Relaxed structures from a DFT study of interstitial Fe in In2O3 (Ia-3)

They can include metastable forms and reference structures, such as a clean host or a free molecule. Learned potentials proposed many of the starting structures, and made any amorphous part.

A periodic cell (FeIn32O48, charge +1, net moment 5 μB), relaxed in DD-RSH-CAM with forces of up to 0.16 eV/Å left:
81
Lattice="0 0 -10.1568 0 10.1568 0 10.1568 0 0" pbc="T T T"
In 0.001 5.078 -10.155
In 7.556 7.186 -10.154
In 2.572 7.961 -10.14
Fe 0.954 0.961 -9.201
O 3.604 1.345 -9.185
O 6.49 3.738 -9.187
O 1.41 6.449 -9.172
O 8.662 8.738 -9.158
O 6.45 0.99 -8.753
O 9.256 1.413 -8.793
O 0.979 3.599 -8.819
O 6.041 6.477 -8.802
O 4.128 8.741 -8.793
O 1.365 9.26 -8.755
O 3.746 4.128 -8.745
O 8.809 6.026 -8.739
In 5.081 2.55 -7.96
In 10.147 7.593 -7.938
In 7.962 0.023 -7.591
In 2.203 5.08 -7.612
In 7.262 5.076 -7.608
In 3.001 10.106 -7.524
In 5.103 7.6 -7.261
In 10.105 2.641 -7.159
O 1.345 0.978 -6.561
O 8.791 4.145 -6.455
O 3.735 6.05 -6.498
O 6.434 9.192 -6.495
O 4.129 1.417 -6.418
O 6.05 3.665 -6.428
O 0.976 6.489 -6.424
O 9.186 8.754 -6.434
O 8.741 1.37 -6.033
O 1.418 3.745 -6.035
O 6.499 6.427 -6.05
O 3.707 8.791 -6.02
In 0.008 0 -5.083
In 5.097 0.003 -5.074
In 2.551 2.202 -5.083
In 7.599 2.902 -5.059
In 0.004 5.089 -5.066
In 5.082 5.081 -5.081
In 2.555 7.262 -5.088
In 7.618 7.963 -5.083
O 6.476 1.36 -4.122
O 3.666 3.734 -4.112
O 8.732 6.418 -4.121
O 1.425 8.808 -4.137
O 3.739 0.975 -3.674
O 0.992 1.409 -3.713
O 9.193 3.668 -3.729
O 6.427 4.112 -3.663
O 1.361 6.04 -3.687
O 4.113 6.499 -3.735
O 6.043 8.731 -3.745
O 8.82 9.188 -3.635
In 0.01 7.554 -2.978
In 5.076 2.554 -2.9
In 7.187 0.009 -2.607
In 2.903 5.102 -2.563
In 2.225 10.146 -2.57
In 7.963 5.079 -2.545
In 0.023 2.57 -2.201
In 5.081 7.617 -2.2
O 8.738 1.004 -1.5
O 6.027 1.423 -1.354
O 4.144 3.706 -1.371
O 1.371 4.126 -1.421
O 6.419 6.041 -1.431
O 1.009 8.657 -1.428
O 3.73 9.185 -1.409
O 9.19 6.526 -1.344
O 8.754 3.728 -0.977
O 3.669 6.432 -0.97
O 6.527 8.818 -0.974
O 1.408 1.362 -0.903
In 9.657 9.65 -0.512
In 2.641 3 -0.057
In 5.08 0.008 -0.006
In 7.594 2.223 -0.015
In 5.09 5.096 -0.003

A periodic cell (FeIn32O48, net moment 4 μB), relaxed in DD-RSH-CAM with forces of up to 0.22 eV/Å left:
81
Lattice="0 0 -10.1568 0 10.1568 0 10.1568 0 0" pbc="T T T"
In 5.074 0.013 -10.153
In 0.008 5.077 -10.15
In 2.565 7.964 -10.137
O 3.538 1.336 -9.174
O 6.494 3.742 -9.181
O 1.421 6.434 -9.161
O 8.677 8.75 -9.156
Fe 1.117 1.089 -9.068
O 9.269 1.38 -8.811
O 0.988 3.55 -8.822
O 3.751 4.129 -8.752
O 6.06 6.492 -8.805
O 4.137 8.737 -8.782
O 1.368 9.258 -8.766
O 6.433 1.002 -8.742
O 8.822 6.026 -8.734
In 5.073 2.554 -7.954
In 0 7.6 -7.939
In 7.963 0.023 -7.597
In 2.209 5.074 -7.608
In 7.264 5.086 -7.61
In 3.019 10.062 -7.493
In 5.119 7.597 -7.254
In 10.069 2.661 -7.152
O 1.341 0.988 -6.62
O 3.74 6.049 -6.494
O 6.44 9.198 -6.487
O 4.131 1.409 -6.411
O 6.051 3.667 -6.423
O 8.781 4.165 -6.443
O 0.983 6.492 -6.42
O 9.196 8.762 -6.435
O 8.739 1.378 -6.033
O 1.411 3.749 -6.032
O 6.506 6.43 -6.045
O 3.725 8.777 -5.99
In 0.013 0.009 -5.087
In 5.112 0.006 -5.056
In 2.555 2.209 -5.088
In 0.007 5.104 -5.053
In 5.087 5.086 -5.076
In 2.553 7.262 -5.074
In 7.629 7.97 -5.081
In 7.6 2.907 -5.047
O 6.494 1.358 -4.104
O 3.668 3.74 -4.112
O 8.736 6.429 -4.108
O 1.428 8.822 -4.136
O 3.743 0.981 -3.668
O 1.002 1.42 -3.728
O 9.199 3.675 -3.724
O 6.432 4.117 -3.658
O 1.358 6.06 -3.67
O 4.119 6.504 -3.731
O 6.054 8.734 -3.733
O 8.822 9.196 -3.654
In 5.087 2.553 -2.9
In 0.002 7.586 -2.943
In 7.217 0.002 -2.578
In 2.909 5.118 -2.564
In 2.221 10.155 -2.562
In 7.972 5.082 -2.536
In 0.025 2.568 -2.199
In 5.081 7.628 -2.19
O 8.749 1.009 -1.491
O 4.169 3.723 -1.383
O 1.379 4.136 -1.425
O 6.429 6.054 -1.428
O 1 8.685 -1.408
O 3.725 9.195 -1.399
O 6.024 1.428 -1.34
O 9.196 6.511 -1.34
O 8.763 3.728 -0.968
O 3.675 6.44 -0.962
O 6.51 8.823 -0.965
O 1.39 1.367 -0.896
In 9.78 9.796 -0.372
In 2.664 3.02 -0.097
In 7.6 2.223 -0.009
In 5.106 5.11 0.001
In 7.585 7.217 -0.003

A periodic cell (FeIn32O48, charge +4, net moment 6 μB), relaxed in HSE06 with forces of up to 0.12 eV/Å left:
81
Lattice="0 0 -10.1568 0 10.1568 0 10.1568 0 0" pbc="T T T"
In 5.131 5.126 -10.151
O 3.59 1.374 -9.199
O 6.491 3.739 -9.175
O 1.402 6.471 -9.137
O 8.697 8.709 -9.129
Fe 1.056 1.365 -9.05
O 9.268 1.357 -8.887
O 1.006 3.383 -8.819
O 3.738 4.152 -8.753
O 6.06 6.515 -8.8
O 4.083 8.711 -8.823
O 1.263 9.524 -8.787
O 6.441 0.989 -8.733
O 8.828 5.95 -8.734
In 5.084 2.57 -7.943
In 10.062 7.494 -7.883
In 2.245 5.071 -7.58
In 7.23 5.085 -7.604
In 3.115 10.099 -7.569
In 7.95 10.14 -7.598
In 5.109 7.597 -7.251
O 1.267 0.924 -7.075
In 9.975 2.715 -7.113
O 3.747 6.056 -6.484
O 6.42 9.198 -6.493
O 4.059 1.448 -6.391
O 6.038 3.657 -6.408
O 8.751 4.201 -6.406
O 0.983 6.431 -6.411
O 9.2 8.747 -6.409
O 8.771 1.357 -6.038
O 1.41 3.655 -6.041
O 6.511 6.431 -6.044
O 3.692 8.807 -6.016
In 5.099 0.004 -5.053
In 5.111 5.115 -5.056
In 2.559 7.268 -5.072
In 7.604 7.946 -5.055
In 2.622 2.272 -4.991
In 7.586 2.91 -5.032
In 0.013 5.091 -5.009
In 10.084 10.128 -5.006
O 6.504 1.349 -4.122
O 3.694 3.787 -4.085
O 8.736 6.415 -4.095
O 1.413 8.826 -4.138
O 1.018 1.399 -3.771
O 9.216 3.642 -3.722
O 1.367 6.056 -3.652
O 4.126 6.539 -3.736
O 6.046 8.739 -3.738
O 3.756 0.999 -3.631
O 6.449 4.127 -3.648
O 8.809 9.165 -3.605
In 5.133 2.567 -2.897
In 0.003 7.567 -2.921
In 2.93 5.14 -2.56
In 2.243 10.112 -2.582
In 7.205 10.155 -2.574
In 7.979 5.079 -2.529
In 0.014 2.555 -2.198
In 5.106 7.623 -2.197
O 8.761 0.994 -1.505
O 4.232 3.745 -1.399
O 1.406 4.107 -1.406
O 6.443 6.056 -1.432
O 1.016 8.684 -1.359
O 3.733 9.193 -1.407
O 6.03 1.429 -1.338
O 9.216 6.512 -1.324
O 8.781 3.721 -0.955
O 3.683 6.422 -0.966
O 6.529 8.823 -0.957
O 1.33 1.342 -0.818
In 9.771 9.798 -0.343
In 2.761 3.03 -0.145
In 5.1 0.001 -0.016
In 7.576 2.232 -0.034
In 0.023 5.08 -0.025
In 7.588 7.207 -0.006
In 2.588 7.918 -0.025

A periodic cell (FeIn32O48, charge +4, net moment 4 μB), relaxed in DD-RSH-CAM with forces of up to 0.15 eV/Å left:
81
Lattice="0 0 -10.1568 0 10.1568 0 10.1568 0 0" pbc="T T T"
O 3.575 1.385 -9.193
O 6.486 3.732 -9.174
O 1.394 6.476 -9.141
O 8.703 8.697 -9.139
Fe 1.055 1.394 -9.021
O 9.279 1.337 -8.89
O 0.999 3.387 -8.803
O 3.734 4.157 -8.759
O 6.058 6.505 -8.798
O 4.045 8.728 -8.813
O 1.252 9.52 -8.848
O 6.441 0.985 -8.743
O 8.813 5.943 -8.745
In 5.086 2.574 -7.945
In 10.036 7.462 -7.882
In 2.248 5.077 -7.571
In 7.232 5.076 -7.598
In 7.954 10.141 -7.6
In 3.113 10.127 -7.539
In 5.106 7.6 -7.253
O 1.286 0.959 -7.096
In 10.017 2.699 -7.056
O 3.745 6.065 -6.478
O 6.427 9.194 -6.491
O 4.086 1.451 -6.384
O 6.044 3.664 -6.413
O 8.76 4.184 -6.399
O 0.981 6.436 -6.414
O 9.197 8.742 -6.42
O 8.772 1.35 -6.031
O 1.422 3.693 -6.015
O 6.506 6.434 -6.049
O 3.701 8.81 -6.016
In 5.106 0.005 -5.05
In 5.112 5.111 -5.061
In 2.563 7.27 -5.071
In 7.604 7.945 -5.056
In 2.625 2.272 -5.003
In 7.588 2.91 -5.028
In 0.013 5.1 -5.005
In 10.092 10.117 -5.017
O 6.496 1.354 -4.116
O 3.705 3.777 -4.086
O 8.743 6.422 -4.09
O 1.407 8.817 -4.126
O 1.021 1.39 -3.765
O 9.219 3.651 -3.713
O 6.454 4.123 -3.655
O 1.372 6.067 -3.656
O 4.128 6.529 -3.737
O 6.052 8.744 -3.737
O 3.75 0.998 -3.639
O 8.807 9.163 -3.617
In 5.132 2.565 -2.899
In 0.003 7.569 -2.917
In 7.2 -0.001 -2.58
In 2.933 5.131 -2.574
In 2.241 10.111 -2.582
In 7.981 5.078 -2.533
In 0.014 2.555 -2.192
In 5.117 7.615 -2.208
O 8.744 0.996 -1.511
O 4.227 3.745 -1.402
O 1.411 4.114 -1.403
O 6.452 6.054 -1.426
O 3.729 9.178 -1.41
O 6.025 1.419 -1.34
O 9.212 6.506 -1.329
O 1.01 8.704 -1.339
O 8.781 3.715 -0.959
O 3.706 6.41 -0.984
O 6.516 8.819 -0.961
O 1.312 1.366 -0.785
In 9.739 9.812 -0.353
In 2.76 3.045 -0.145
In 2.612 7.882 -0.054
In 5.087 0 -0.016
In 7.573 2.226 -0.035
In 0.014 5.072 -0.029
In 5.141 5.116 0
In 7.583 7.202 -0.007

A periodic cell (FeIn32O48, charge +3, net moment 5 μB), relaxed in DD-RSH-CAM with forces of up to 0.17 eV/Å left:
81
Lattice="0 0 -10.1568 0 10.1568 0 10.1568 0 0" pbc="T T T"
O 6.467 3.723 -9.182
O 1.388 6.427 -9.158
O 8.681 8.704 -9.175
O 3.367 1.37 -9.133
Fe 1.207 1.236 -8.998
O 1.335 9.415 -8.876
O 6.424 0.994 -8.764
O 9.392 1.271 -8.82
O 1.037 3.336 -8.798
O 3.742 4.15 -8.752
O 6.057 6.49 -8.804
O 4.103 8.747 -8.788
O 8.814 5.97 -8.75
In 5.069 2.571 -7.934
In 10.094 7.537 -7.935
In 2.223 5.077 -7.577
In 7.243 5.073 -7.607
In 7.966 10.147 -7.613
In 3.034 10.046 -7.479
In 5.116 7.591 -7.254
In 10.043 2.66 -7.089
O 1.354 1.014 -6.689
O 3.739 6.05 -6.487
O 9.197 8.754 -6.456
O 6.441 9.191 -6.5
O 4.136 1.402 -6.422
O 6.04 3.669 -6.417
O 8.765 4.161 -6.431
O 0.973 6.477 -6.431
O 6.499 6.427 -6.05
O 8.727 1.363 -6.045
O 1.401 3.75 -6.025
O 3.72 8.767 -5.992
In 5.113 0 -5.059
In 2.56 2.214 -5.086
In 5.086 5.091 -5.067
In 2.545 7.252 -5.076
In 7.609 7.962 -5.08
In 10.14 10.148 -5.089
In 7.58 2.902 -5.039
In 10.15 5.101 -5.038
O 1.408 8.817 -4.168
O 6.48 1.353 -4.098
O 3.658 3.74 -4.116
O 8.726 6.422 -4.116
O 3.716 0.975 -3.687
O 0.984 1.397 -3.713
O 9.185 3.658 -3.71
O 6.421 4.108 -3.657
O 1.346 6.06 -3.671
O 4.104 6.504 -3.73
O 6.036 8.732 -3.736
O 8.799 9.188 -3.674
In 10.133 7.582 -2.957
In 5.068 2.548 -2.915
In 2.899 5.125 -2.576
In 2.206 10.114 -2.603
In 7.196 10.14 -2.58
In 7.953 5.079 -2.549
In 10.142 2.541 -2.184
In 5.07 7.619 -2.197
O 8.703 0.97 -1.46
O 4.17 3.739 -1.398
O 1.364 4.125 -1.409
O 6.418 6.045 -1.429
O 9.177 6.489 -1.356
O 0.966 8.686 -1.436
O 3.694 9.208 -1.398
O 5.97 1.413 -1.339
O 8.754 3.701 -0.954
O 3.652 6.452 -0.964
O 6.479 8.805 -0.971
O 1.278 1.343 -0.79
In 9.812 9.815 -0.325
In 2.685 3.077 -0.119
In 7.542 2.214 -0.048
In 5.101 5.128 -0.003
In 10.14 5.08 -0.032
In 7.57 7.202 -0.02
In 2.535 7.978 -0.006
In 5.065 10.136 -0.009
